DFT results

InAl2N3 in P3m1, no. 156 | LDA | theoretical E_gap 1.3 eV
Ge4S2SeTe in Pm, -1% biaxial strain in the (001) plane | HSE06@PBE | theoretical E_gap 0.9 eV
WMoS2Se2 in P3m1, no. 156, (0001)-plane biaxial strain: +1% | HSE06@PBE | theoretical E_gap 0.8 eV; vs measured: WMoS2Se2 (alloy, P63/mmc): optical gap = 1.74 eV (nanostructure, UV-Vis absorbance)
HT-clinoenstatite MgSiO3, (010)-plane biaxial strain: +1% | vdW-DF-cx | theoretical E_gap 4.5 eV; vs measured: unstrained MgSiO3 (enstatite, Pbca): band gap = 8.8 eV (300 K, normal-incidence specular reflectance)
nantokite (CuCl) | PBEsol | theoretical E_gap 0.6 eV; vs measured: band gap = 3.3 eV (approximate)
Cd3Hg3S4Se2 in Cm, no. 8, -1.6% strain applied along the [100] axis | PBE (remark: doubtful: so small a gap may close between the k-points) | theoretical E_gap 0.0 eV
PbBr2 in P42/mnm, no. 136 | PBE | theoretical E_gap 2.6 eV; vs measured: PbBr2 (Pnma): optical gap = 3.93 eV (8 K, two-photon excitation spectroscopy)
Ga2Al2AsSb3 in Pm, no. 6 | PBE+D3 | theoretical E_gap 0.0 eV
NbTi2MoS8 in P-6m2, no. 187, +1.6% strain applied along the [11-20] axis | optB88-vdW | theoretical E_gap 0.0 eV
Zn2SiO4 in I-42d, +1.5% biaxial strain in the (001) plane, other dimensions held | r2SCAN | theoretical E_gap 3.2 eV; vs measured: unstrained Zn2SiO4 (willemite, R-3): band gap = 5.4 eV
MnNb2O6 in P42/mnm, no. 136, lattice fixed to that of MgNb2O6 | PBE | theoretical E_gap 0.4 eV
YScInN3 in C2/m, no. 12 | HSE06 | theoretical E_gap 2.2 eV
ScPb2TaO6 in Amm2, no. 38 | HSE06 | theoretical E_gap 3.9 eV
fluorite CdF2 in Fm-3m, no. 225 | AM05 | theoretical E_gap 2.8 eV; vs measured: band gap = 8.0 eV (approximate)
BeAu4O6 in R-3m, no. 166, lattice fixed to that of BeCu4O6 | PBEsol | theoretical E_gap 0.0 eV
CoNi3Si2 in P21/m, +1.2% biaxial strain in the (001) plane | PBE | theoretical E_gap 0.0 eV